Calculated properties

Q: What does MS2 give for RhCuAl4 in P4/mmm (remark: doubtful: it includes the strain energy of another functional's geometry)?
A: The energy of formation is -0.34 eV/atom.

Task: estimate the optB86b-vdW result for H$_{4}$FeMnO$_{4}$ in #10 (remark: not the ground state; doubtful: it includes the strain energy of another functional's geometry).
Answer: energy of formation -1.06 eV/atom

Task: estimate the LDA result for a nanosheet of AlBSb$_{2}$.
Answer: ionization energy 4.96 eV

Task: estimate the PBE result for Pd4GeSi in P-6m2 (at 4.5 GPa).
Answer: lattice constant a 4.232 Å, lattice constant c 5.607 Å, density 10.05 g/cm³, mean distance to the nearest neighbour 2.551 Å, shortest distance from Si to its first shell of neighbours 2.444 Å and longest distance from Si to its first shell of neighbours 2.444 Å

Q: What does PBEsol give for K$_{2}$Li$_{2}$Ta$_{3}$NbO$_{12}$ in #146?
A: The density is 6.215 g/cm³, the mean distance to the nearest neighbour is 2.011 Å, the lattice constant a is 5.535 Å, the lattice constant c is 27.79 Å and the mean distance from the K site to its 6 nearest neighbours is 2.690 Å.

Q: What does PET-MAD-S 1.6 (machine-learned potential) give for Mo$_{2}$P$_{3}$F$_{3}$ in #65?
A: The volume is 20.3 Å³/atom.

Task: estimate the PET-OMat-S (machine-learned potential) result for YZr2Ni3Al3 in Cm.
Answer: bulk modulus 115 GPa

Task: estimate the PBE result for NaCl-type lithium hydride.
Answer: volume 8.0 Å³/atom
Experimentally, it has a volume of 8.16 Å³/atom (diffraction).

Q: What does LDA give for WMoCo$_{6}$ in #187?
A: The net moment is 0.15 μB/atom.

Q: What does PBE give for HZO in #88 (+0.8% uniaxial strain along [001])?
A: The lattice constant a is 5.104 Å, the lattice constant c is 10.60 Å, the density is 8.023 g/cm³, the mean distance to the nearest neighbour is 2.071 Å, the shortest distance from O to its first shell of neighbours is 2.071 Å and the longest distance from O to its first shell of neighbours is 2.075 Å.

Q: What does HSE06@PBE give for sodium orthoantimonate in #218?
A: The calculated smallest direct gap is 4.106 eV.

Q: What does CHGNet 0.3.0 (machine-learned potential) give for half-Heusler YAuSn in F-43m?
A: The volume is 25.7 Å³/atom.
When YAuSn (P63mc) is measured, the volume is 22.87 Å³/atom (diffraction).